Computed values

| Compound | Space group | Functional | Result | measured |
|---|---|---|---|---|
| Hf2V2CN3 | #12 | PET-MAD-S 1.6 (machine-learned potential) | polycrystalline shear modulus in the Voigt-Reuss-Hill approximation 136.8 GPa; Hill Young's modulus E_H 351.1 GPa; Poisson's ratio ν_H in the Hill approximation 0.284; speed of sound (longitudinal, polycrystalline) 6.639 km s⁻¹; transverse acoustic velocity v_T in polycrystalline form 3.649 km s⁻¹; θ_D from the mean sound velocity 555.4 K | - |
| W2Co3Ir | R-3m | PET-OMat-S (machine-learned potential) | polycrystalline shear modulus in the Voigt-Reuss-Hill approximation 120.6 GPa; Hill Young's modulus E_H 312.3 GPa; highest zone-center phonon frequency of the computed cell 382.9 1/cm; Poisson's ratio ν_H in the Hill approximation 0.295; speed of sound (longitudinal, polycrystalline) 5.128 km s⁻¹; transverse acoustic velocity v_T in polycrystalline form 2.764 km s⁻¹ | - |
| B1 CdO | - | rSCAN | polycrystalline shear modulus in the Voigt-Reuss-Hill approximation 53.79 GPa; Hill Young's modulus E_H 144.1 GPa; elastic modulus C11 224.6 GPa; elastic modulus C12 112.6 GPa; elastic modulus C44 52.35 GPa; Poisson's ratio ν_H in the Hill approximation 0.340 | - |
| Fe3PtNi2 | #12 | MACE-MPA-0 (machine-learned potential) | polycrystalline shear modulus in the Voigt-Reuss-Hill approximation 73.45 GPa; Hill Young's modulus E_H 194.0 GPa; Poisson's ratio ν_H in the Hill approximation 0.321; speed of sound (longitudinal, polycrystalline) 5.082 km s⁻¹; transverse acoustic velocity v_T in polycrystalline form 2.612 km s⁻¹; θ_D from the mean sound velocity 376.9 K | - |
| CoPd2Ni | Cmmm | EAM (force field) | polycrystalline shear modulus in the Voigt-Reuss-Hill approximation 56.32 GPa; Hill Young's modulus E_H 152.5 GPa; highest zone-center phonon frequency of the computed cell 256.8 1/cm; Poisson's ratio ν_H in the Hill approximation 0.354; speed of sound (longitudinal, polycrystalline) 4.884 km s⁻¹; transverse acoustic velocity v_T in polycrystalline form 2.324 km s⁻¹ | - |
| TiVSi4 | #22 | SevenNet-0 (machine-learned potential) | polycrystalline shear modulus in the Voigt-Reuss-Hill approximation 59.11 GPa; Hill Young's modulus E_H 158.6 GPa; Poisson's ratio ν_H in the Hill approximation 0.342; speed of sound (longitudinal, polycrystalline) 7.537 km s⁻¹; transverse acoustic velocity v_T in polycrystalline form 3.694 km s⁻¹; θ_D from the mean sound velocity 518.8 K | - |
| Co4HfZrSi4 | #12 | PET-OMat-S (machine-learned potential) | polycrystalline shear modulus in the Voigt-Reuss-Hill approximation 98.94 GPa; Hill Young's modulus E_H 250.8 GPa | - |
| Al2SbAs | #115 | r2SCAN+D3(BJ) | polycrystalline shear modulus in the Voigt-Reuss-Hill approximation 38.05 GPa; Hill Young's modulus E_H 95.90 GPa; enthalpy of mixing ΔH_mix from the F-43m end members AlAs and AlSb 39.51 meV per atom; Poisson's ratio ν_H in the Hill approximation 0.260; speed of sound (longitudinal, polycrystalline) 5.385 km s⁻¹; transverse acoustic velocity v_T in polycrystalline form 3.066 km s⁻¹ | - |
| Zn2InGa3Te8 | #5 | PET-MAD-S 1.6 (machine-learned potential) | polycrystalline shear modulus in the Voigt-Reuss-Hill approximation 20.82 GPa; Hill Young's modulus E_H 51.12 GPa; highest zone-center phonon frequency of the computed cell 210.6 1/cm; enthalpy of mixing ΔH_mix from the I-4 end members ZnIn2Te4 and ZnGa2Te4 2.479 meV per atom; Poisson's ratio ν_H in the Hill approximation 0.228; speed of sound (longitudinal, polycrystalline) 3.257 km s⁻¹ | - |
| zinc-blende CdTe | F-43m | PET-OMat-S (machine-learned potential) | polycrystalline shear modulus in the Voigt-Reuss-Hill approximation 12.80 GPa; Hill Young's modulus E_H 34.14 GPa; elastic modulus C11 44.24 GPa; elastic modulus C12 29.26 GPa; elastic modulus C44 18.32 GPa; Poisson's ratio ν_H in the Hill approximation 0.334 | shear modulus = 14 GPa (polycrystal, 298 K), Young's modulus = 38.1 GPa (literature aggregate value), C11 = 53.5 GPa (cubic), C12 = 37.4 GPa (single crystal, 300 K), C44 = 20.18 GPa (zinc blende, 298 K), Poisson's ratio = 0.41 (zincblende) |
| Cd3Hg2STe4 | #8 | PET-MAD-S 1.6 (machine-learned potential) | polycrystalline shear modulus in the Voigt-Reuss-Hill approximation 12.75 GPa; Hill Young's modulus E_H 34.60 GPa; highest zone-center phonon frequency of the computed cell 253.7 1/cm; enthalpy of mixing ΔH_mix from the Imm2 end members Hg5STe4 and Cd5STe4 5.001 meV per atom; Poisson's ratio ν_H in the Hill approximation 0.357; speed of sound (longitudinal, polycrystalline) 2.989 km s⁻¹ | - |
| Sn2GeSiO8 | #47 | rigid-ion Morse (force field) | polycrystalline shear modulus in the Voigt-Reuss-Hill approximation 122.3 GPa; Hill Young's modulus E_H 316.1 GPa; highest zone-center phonon frequency of the computed cell 937.1 1/cm; Poisson's ratio ν_H in the Hill approximation 0.292; speed of sound (longitudinal, polycrystalline) 8.183 km s⁻¹; transverse acoustic velocity v_T in polycrystalline form 4.432 km s⁻¹ | - |
| Al7BSb4As4 | #6 | MACE-MPA-0 (machine-learned potential) | polycrystalline shear modulus in the Voigt-Reuss-Hill approximation 24.54 GPa; Hill Young's modulus E_H 64.92 GPa; highest zone-center phonon frequency of the computed cell 417.1 1/cm; enthalpy of mixing ΔH_mix from the R3m end members B2SbAs and Al2SbAs 99.59 meV per atom; Poisson's ratio ν_H in the Hill approximation 0.323; Vickers hardness H_V from an empirical formula 3.706 GPa | - |
| Sc2O3 | #167 | DFT (PBE) | polycrystalline shear modulus in the Voigt-Reuss-Hill approximation 81.83 GPa; Hill Young's modulus E_H 212.2 GPa; elastic modulus C11 307.8 GPa; elastic modulus C12 146.5 GPa; elastic modulus C13 107.6 GPa; elastic modulus C33 246.2 GPa | Sc2O3 (Ia-3): Young's modulus = 225 GPa (ceramic); Sc2O3 (cubic, Ia-3): shear modulus = 90 GPa (293 K) |
| SnGe2N4 | #11 | r2SCAN meta-GGA | polycrystalline shear modulus in the Voigt-Reuss-Hill approximation 60.86 GPa; Hill Young's modulus E_H 163.2 GPa; highest zone-center phonon frequency of the computed cell 905.4 1/cm; enthalpy of mixing ΔH_mix from the P63/m end members Sn3N4 and Ge3N4 38.39 meV per atom | - |
| Cd3HgSTe2Se | #8 | DFT (PBEsol) | polycrystalline shear modulus in the Voigt-Reuss-Hill approximation 14.02 GPa; Hill Young's modulus E_H 38.26 GPa; highest zone-center phonon frequency of the computed cell 246.4 1/cm; enthalpy of mixing ΔH_mix from the R3m end members Cd3HgSTe3 and Cd3HgSSe3 7.402 meV per atom; Poisson's ratio ν_H in the Hill approximation 0.364; speed of sound (longitudinal, polycrystalline) 3.253 km s⁻¹ | - |